* Cu3Au-type PtCu<sub>3</sub>: DFT (PBE) formation energy -0.14 eV per atom; vs observed: formation enthalpy = -43.19 kJ/mol (powder, direct synthesis calorimetry)
* (010)-oriented CoNi<sub>2</sub>Al<sub>3</sub> surface (P2<sub>1</sub>/m), 8.0 Å film: DFT (PBEsol) mean distance to the nearest neighbour 2.413 Å, distance between the film's outermost nuclei 6.267 Å, shortest distance between two atoms 2.364 Å
* K<sub>3</sub>Na<sub>2</sub>Cl<sub>5</sub> (Immm): DFT-LDA hole mass (harmonic mean over directions) 1.764 m_e
* Sn<sub>5</sub>SiC<sub>6</sub> (P31m), substitutional N on the C site (site 3 of 3), 1 in 18: r2SCAN meta-GGA substitution energy 0.03 eV